Simulation summary

orthorhombic Al5Ir3La2 [Ibam]
functional: r2SCAN meta-GGA
calculated density: 8.60 g cm⁻³
energy relative to competing phases: 32 meV/atom
atomization energy per atom: 5.60 eV per atom
electronic DOS g(E_F): 0.50 per eV per atom

CoNi7Si8 [P-1], (1-10) surface, no spin
functional: DFT (PBEsol)
E_surf: 2.1 J/m²

β-lithium metagallate
functional: r2SCAN meta-GGA
V/N: 11 Å^3/atom
expt.: volume = 10.75 Å³/atom (diffraction)

monoclinic CuGe2P3 [Cc]
functional: r2SCAN meta-GGA
calculated smallest valence-to-conduction band separation at the same k-point: 0.61 eV
calculated band gap with SOC: 0.18 eV
expt.: CuGe2P3 (E1, F-43m): optical gap = 0.9 eV (powder, 300 K, diffuse reflection); CuGe2P3 (phase not stated): band gap = 0.9 eV (298 K)

trigonal Ag2Ca3P4Zn2 [P-3m1]
functional: r²SCAN+rVV10
magnetization M: 0.0 μ_B/atom

Tl2Cu2GeTe4 [Fmm2]
functional: r2SCAN meta-GGA
calculated density: 7.31 g cm⁻³
energy relative to competing phases: 31 meV/atom
atomization energy per atom: 2.96 eV per atom

β-distrontium silicate, (001)-oriented surface
functional: band alignment in G0W0 (on r²SCAN's bands)
remark: about 1.3 eV more on a face of like energy
G0W0 ionization potential of the most stable surface: 6.19 eV
G0W0 electron affinity: -1.40 eV

orthorhombic Sc5Si4 [Pnma]
functional: r2SCAN meta-GGA
remark: another defect is cheaper
minimum anti-site pair energy: 3.83 eV